compound, space group, system, functional, remark, result, observed
amorphous In-Ga-Zn-O (In:Ga:Zn = 1:1:2), -, "O atom (neighbours Ga at 1.83 Å (which has 4 O), Zn at 1.94 Å (4 O), Zn at 1.94 Å (5 O)), pristine, quenched model 4, 1 eV broadening, energies calibrated against the measured ZnO peak", r²SCAN with half a core hole, not checked against measurements; a learned potential made the glass, O K-edge absorption cross section at the 1st of 2 peaks 1.06 Mb; oxygen K-edge photoabsorption cross section at peak 2 of 2 1.11 Mb, -
the aqueous cleavage of the Si-N bond of SiF3-N(SiH3)2 (a cluster model of silicon nitride) by HF2⁻ with NH4⁺, -, "3 further explicit waters, etchant at 1 mol/L, its parts already together, an alternative to the lowest path found, associative path", r²SCAN-D4/SMD//B3LYP-D4, "this method missed its lab check; rough, as a constrained structure stands in for a saddle; ωB97M-V's Si-N barriers are far below those from measured etch rates", "effective activation Gibbs energy at 25 °C (maximum rise above the lowest preceding minimum, reactants included) 29.5 kJ/mol", -
LiBi, "P4/mmm, No. 123", -, DFT-r2SCAN, not checked against measurements, "electron-phonon coupling constant λ 0.661; transport e-ph coupling strength in the a direction, λtr,a 0.847; c-axis transport electron–phonon coupling constant 0.671; logarithmically averaged phonon energy ħω_log 7.96 meV", "electron–phonon coupling constant = 0.66 (by McMillan's formula, inverted McMillan formula)"
clean monoclinic HfO2(-111), -, "ordered monolayer of the sulfonic acid C8H18O3S (R-SO3H → RSO3* + H*, R = octyl, H* on a surface anion)", BEEF-vdW on rev-vdW-DF2 geometries, "not checked against measurements; a small difference, which magnifies errors", energy change per molecule added on taking the packing density from 2.29 to 4.58 per nm² (negative if energy is released) -1.2 eV, -
"P42/nmc-phase ZrO2 with 12.5% Y and 6.25% Ge cation substitution, compensated by vacancies on 3.12% of the O sites", -, "fully relaxed, single Zr26Y4Ge2O62 SQS", DFT-r2SCAN, "not checked against measurements; the tetragonal cell is distorted, and is tetragonal only on average", tr(ε∞)/3 4.85, -
an adlayer of CoCp on Co(0001), -, 0.85 nm² cell, r²SCAN+rVV10//rev-vdW-DF2, not checked against measurements; its magnetic state may differ from rev-vdW-DF2's, "average formation energy per adsorbate with respect to solid Co, CH4 gas and H2 gas, 3.5 adsorbates/nm² 5.80 eV; average formation energy per adsorbate with respect to solid Co, CH4 gas and H2 gas, 4.7 adsorbates/nm² 6.16 eV", -
beta-gallium oxide, "C2/m, No. 12", "substitutional magnesium impurity at the gallium site next to interstitial hydrogen, charge +1, spin 1/2, on the Ga site with 6 O at a mean 2.00 Å, about C1 symmetry, nucleus: Ga with 4 O at 1.80 to 1.92 Å, 1.92 Å from the atom with the most spin", r²SCAN on HSE06 geometries, -, ⁶⁹Ga quadrupolar coupling constant CQ 28.5 MHz; net unpaired spin inside the atomic Voronoi polyhedron -0.006 electrons, -
SrMg, "Pm-3m, No. 221", cell and coordinates from the r²SCAN meta-GGA, r²SCAN with spin–orbit coupling, -, "product of bulk resistivity and electron mean free path, ρ₀λ, for constant mean free path 14.3 ×10⁻¹⁶ Ω m²", -
cobalt disilicide, "Fm-3m, No. 225", "isolated 1.84 nm thick (111) slab, 18 atomic planes, both surfaces ending in Si 0.77 Å above the adjacent Co plane as cut, ordered F overlayer adsorbed on the upper surface at a coverage of 8.2 atoms nm⁻²", DFT-r2SCAN, not checked against measurements; partly reconstructed from the ideal cut, "energy of adsorption per fluorine atom from 1/2 F2, negative when bound, neglecting zero-point vibrations -4.22 eV", -
(0001) face of ruthenium with 25% of its hcp hollows filled by oxygen in a 2×2 superstructure, -, "C atom (in C2H5; bonded to 2 H and C, and to Ru of the surface) of reacted GaEt3 (split into C4H10Ga (on Ru) and C2H5 (on Ru)), surface concentration Γ = 0.99 nm⁻²", RPBE ΔSCF on r²SCAN+rVV10 geometries, "its lab check passed, but had no case like this; other products may be lower", "C 1s binding energy (referenced to the Fermi level, calibrated to one measured line) 282.82 eV", -
a (001) superlattice of rock-salt SrO and BaO, -, "1 and 1 cation planes in turn, stress-free, space group P4mm", DFT-PBEsol, not checked against measurements, "softest optical mode frequency at Γ (8 atoms per cell, LO-TO splitting not included) 82 cm-1; highest optical phonon frequency at q = 0 (8-atom cell, no non-analytical correction) 267 cm-1", -
gaseous TiBr, -, name: titanium monobromide, B2GP-PLYP-D3(BJ)//ωB97X-D3(BJ), not checked against measurements, adiabatic ionization energy 6.93 eV; vertical electron affinity EA_v 1.12 eV; adiabatic electron affinity 1.20 eV; anion vertical detachment energy 1.25 eV, -